Computed values

Crystal	Symmetry	Case	Method	Remark	Result	measured
Bi₂Se	P3̄m1	-	r2SCAN	doubtful	N(E) within ~0.4 eV of EF 0.408 states/eV per atom	-
AgP₂BiSe₆	R3̄	two-dimensional structure, thickness of 2 layers	r²SCAN+D3(BJ)	-	cleaving energy 0.31 J m⁻²	-
In₃As₂Sb	P3m1	neutral Sb vacancy (V_{Sb}), periodic cell with 24 atoms	PBEsol	-	mean outward NN displacement Δr around the defect -0.240 Å; greatest distance moved by any host atom 0.469 Å	-
zirconium(IV) oxide	P4₂/nmc	-	PET-OMat-S+D3(BJ) (machine-learned potential)	-	volume 11.3 A^3/atom	volume 11.13 Å³/atom (diffraction)
ScInN₂	C2/m	-	HSE06	-	calculated Eg^dir 2.612 eV	-
NiHg₂CdPb₂	R3̄m	(112̄0) slab, 9.3 Å thick film	MACE-MPA-0 (machine-learned potential)	-	surface formation energy 0.36 J m⁻²	-
bct elemental tin	I4/mmm	-	PBEsol	-	lattice parameter along the a axis 3.965 Å; c-axis lattice parameter 3.349 Å	a = 3.182, c = 5.831 Å (diffraction)
yttrium orthotantalate	P2₁	H at the O position (H_{O}) (site 2 of 4), 1 out of 16	PBE	-	substitution energy 5.05 eV	-
half-Heusler ZrCoBi	-	(110) slab, 6.6 Å thick film	PBE	-	E_vac − EF 3.95 eV	-
HfTe2	-	sheet	LDA	doubtful	E_vac − EF 5.04 eV	-
Hf₄CN₃	Pm3̄m	neutral Hf vacancy (V_{Hf}) (next to 6 N), periodic cell with 32 atoms	PBE	-	N(E) within ~0.4 eV of EF 0.225 states/eV per atom	-
Al₃InP₂As₂	P1	-	PBE	-	formation enthalpy -0.46 eV atom⁻¹	-
gallium orthotantalate	I4₁/amd	(110) slab, 4.5 Å thick film	PBEsol	-	electron affinity 5.48 eV	-
orthorhombic tungsten(IV) telluride	-	two-dimensional structure, 1L	PBE	doubtful: it includes the strain energy of another functional's geometry	formation enthalpy -0.11 eV atom⁻¹	-
NaTl-type LiCd	-	(111) slab, 7.6 Å thick film	PBEsol	-	surface formation energy 1.22 J m⁻²	-
In2Al8P5Sb4As	Cm	-	PBEsol	-	volume 25.3 A^3/atom	-
Mo₂PAs₃	Cm	Sn at the P position (Sn_{P}), 1 out of 6	PBEsol	-	lattice parameter along the a axis 8.982 Å; lattice constant b 3.259 Å; c-axis lattice parameter 7.647 Å; doped-site bond distance d_avg, averaged over the 6 nearest neighbours 2.698 Å; change in average atomic volume 1.807 %	-
TaNbP2	Imm2	neutral Nb-on-Ta antisite, 32-atom cell, from the pure elements	optB88-vdW	doubtful: it includes the strain energy of another functional's geometry	energy of formation -0.14 eV	-
α-titanium(III) bromide	-	two-dimensional structure, thickness of 2 layers	optB88-vdW	-	N(E) within ~0.2 eV of EF 0.752 states/eV per atom; spin polarisation in the vicinity of the Fermi level 99.99 %; maximum site-projected spin moment 0.973 μ_B	-
MoSeTe	R3m	sheet, 3 layers	optB88-vdW	doubtful	ionization energy 3.77 eV	-
HfSeTe	P3m1	-	PBE+D3(BJ)	-	lattice parameter along the a axis 3.793 Å; c-axis lattice parameter 6.376 Å; D_calc 8.048 g/cm^3; average nearest-neighbor distance ⟨dNN⟩ 2.732 Å; average layer spacing d_avg 6.376 Å	-
palladium disulfide	Pbca	-	WC	-	volume 17.7 A^3/atom	volume 18.99 Å³/atom (diffraction)
α-Bi₂SeO₅	-	Ge at the Bi position (Ge_{Bi}) (3-fold site), 1 out of 8	HSE06@PBE	-	calculated energy of the lowest unoccupied state relative to the highest occupied state 1.610 eV; total spin magnetic moment of the cell 1 μ_B; maximum site-projected spin moment 0.218 μ_B	-
CrB-type zirconium monosilicide	-	(110) slab, 13.9 Å thick film	LDA	doubtful: it includes the strain energy of another functional's geometry	surface formation energy 2.82 J m⁻²	-